{"compound": "Ir5Si3", "space_group": "Pbam, no. 55", "method": "r²SCAN", "net magnetic moment [μB per atom]": 0.00}
{"compound": "ZnP2Cl", "space_group": "P21/c, no. 14", "method": "r²SCAN", "bulk modulus [GPa]": 22}
{"compound": "Au4Ti3O8", "space_group": "R-3m, no. 166", "method": "r²SCAN", "net magnetic moment [μB per atom]": 0.00}
{"compound": "SrCaMgSi2O7", "space_group": "Cmm2, no. 35", "method": "HSE", "calculated least direct gap [eV]": 6.59}
{"compound": "(2-1-12)-oriented B4O3N2 surface", "space_group": "P31m, no. 157", "method": "r²SCAN", "remark": "may be polar", "surface energy [J/m²]": 1.55}
{"compound": "(101)-oriented ScFeCo surface", "space_group": "Imma, no. 74", "method": "r²SCAN", "surface energy [J/m²]": 2.19}
{"compound": "chalcopyrite CuAlTe2", "method": "GGA-PBEsol", "net magnetic moment [μB per atom]": 0.00}
{"compound": "(010)-oriented CuIn4Nb5O20 surface", "space_group": "P2/c, no. 13", "method": "the study of adsorption in HSE06 (starting from r2SCAN's structures)", "adsorption energy of H2O by HSE06 [eV]": -0.96}
{"compound": "K4Pd2GeSi9S24", "space_group": "P4/n, no. 85", "method": "HSE", "calculated least direct gap [eV]": 2.72}
{"compound": "AlN", "space_group": "P42/mnm, no. 136", "method": "DFT-LDA", "density [g/cm³]": 3.20, "energy above competing phases [meV/atom]": 40, "lab value": "AlN (hexagonal, P63mc): density = 3.26 g/cm³ (theoretical)"}
{"compound": "MgTi2N3", "space_group": "C2/m, no. 12", "method": "r²SCAN", "adsorption energy of H by r2SCAN [eV]": 0.12}
{"compound": "NaAlSe2", "space_group": "Cc, no. 9", "method": "r²SCAN", "volume [Å³ per atom]": 24.8, "lab value": "NaAlSe2 (C2/c): volume = 24.88 Å³/atom (diffraction)"}